Simulation summary

Al₄Y₂Sr₆O₁₅ (No. 5) by DFT-r2SCAN => volume per atom 14.4 Å³/atom
CsLaFe12O20 (F23) by r2SCAN+U => largest atomic magnetic moment 3.64 μ_B, magnetization 0.00 T, energy of the lowest non-ferromagnetic order relative to the ferromagnetic state -301 meV per magnetic atom
CoSrGe(110) slab (No. 109) by DFT-r2SCAN => vacuum work function 3.19 eV
LiCoBr2F (C2/m) by r2SCAN+U (remark: the magnetic order is undecided) => largest atomic magnetic moment 2.67 μ_B, magnetization 0.04 T, energy of the lowest non-ferromagnetic order relative to the ferromagnetic state 0.0 meV per magnetic atom
Mn₂KS₂ (No. 139) by r2SCAN+rVV10 => density ρ 3.51 g cm⁻³, energy above the convex hull of competing phases 107 meV/atom, atomization energy per atom 3.86 eV per atom
AlCdSiAs₃ (No. 20) by DFT-HSE06 => volume per atom 23.6 Å³/atom
FeRhAl2 (P4/mmm) by DFT-PBEsol => ΔHf -0.72 eV per atom
MgScPS(101) slab (No. 62) by r2SCAN+rVV10 => ionization potential (IP) 3.98 eV
ScFeZn₅O₈ (No. 160) by r2SCAN+U => energy lowering from the most stable collinear to a spiral spin structure 14.8 meV per magnetic atom
KClO3 (I-43m) by DFT-r2SCAN => density ρ 2.40 g cm⁻³, energy above the convex hull of competing phases 73 meV/atom, atomization energy per atom 2.97 eV per atom [observed: KClO3 (monoclinic, P21/m): density 2.32 g/cm³]
Bi₃SbTe₆ (No. 164) by r2SCAN+rVV10 => ΔHf -0.17 eV per atom
Co₂CaP₂ (No. 129) by DFT-r2SCAN (remark: the magnetic order is undecided) => largest atomic magnetic moment 0.71 μ_B, magnetization 0.00 T, abs((N_↑ − N_↓)/(N_↑ + N_↓)) at EF 0.00 %, energy of the lowest non-ferromagnetic order relative to the ferromagnetic state 0.0 meV per magnetic atom [observed: Co2CaP2 (collapsed tetragonal, I4/mmm): ordered moment 0.32 μB (powder, for Co, neutron diffraction)]